Computed values

compound & symmetry & system & method & remark & net magnetization [μB/atom] & lab value \\
\hline
chromium iron oxide Cr3FeO6 & R3, #146 & -3% biaxial strain in the (0001) plane, other dimensions held & GGA-PBEsol & - & 0.2 & - \\
NdC3O6H3 & R3m, #160 & - & r2SCAN meta-GGA & - & 0.2 & - \\
NiCu intermetallic & P-6m2, #187 & - & DFT-LDA & - & 0.1 & - \\
Fe5NiO8 & R-3m & - & GGA-PBE & not the ground state; doubtful & 0.7 & - \\
iron cobalt silicide FeCoSi & Pnma, #62 & - & GGA-PBE & - & 0.8 & - \\
Fe5Ni2 intermetallic & C2/m, #12 & +2.4% biaxial strain in the (001) plane & GGA-PBE & - & 2.0 & - \\
NdOBr & Cmme, #67 & +1.5% uniaxial strain along [100], other dimensions held & GGA-PBEsol & - & 0.0 & - \\
MnV2As2O10 & Fdd2 & - & r2SCAN meta-GGA & - & 0.5 & - \\
Co2OTe & P3m1, #156 & - & GGA-PBEsol & - & 0.7 & - \\
L10 NiFe & - & - & DFT-LDA & - & 1.6 & NiFe (alloy, Fm-3m): saturation moment per atom 1.64 μB (magnetic induction) \\
Mn11IrRh3 intermetallic & Fm-3m, #225 & - & GGA-PBE & - & 2.6 & - \\
barium ruthenium lead oxide Ba2RuPbO6 & P4/mmm, #123 & - & GGA-PBEsol & - & 0.3 & - \\
CrN & I4/mmm & -2.4% uniaxial strain along [110], other dimensions held & GGA-PBE & - & 0.0 & - \\
VMoSTe3 & P3m1, #156 & on the lattice of WMoSTe3 & DFT-LDA & - & 0.1 & - \\
gadolinium silver arsenide Gd3Ag2As3 & P63/mmc, #194 & - & PBE+U & - & 2.7 & - \\
NiSnO2Cl2 & - & 2D sheet, +0.75% uniaxial strain along a shortest lattice vector & revPBE & - & 0.3 & - \\
Cs2MnTe2 & Ibam & - & HSE06 hybrid DFT & - & 1.0 & - \\
Ta2Mo4Co7 & R3m & - & GGA-PBE & - & 0.1 & - \\
copper nickel titanium sulfide Cu2NiTi3S8 & R-3m, #166 & - & DFT-LDA & - & 0.0 & - \\
KLaNbRuO6 & F-43m & -3% uniaxial strain along [111] & GGA-PBEsol & doubtful & 0.1 & - \\
Co3Pd intermetallic & P-6m2, #187 & on the lattice of Co3Cu & RPBE & - & 1.3 & - \\
SrTi3O6 & R32 & - & GGA-PBEsol & - & 0.2 & - \\
FeCo2PtNi4 intermetallic & P-4m2, #115 & - & GGA-PBEsol & - & 1.1 & - \\
KFe2Hg9 intermetallic & P6/mmm, #191 & - & r2SCAN+rVV10 & - & 0.5 & - \\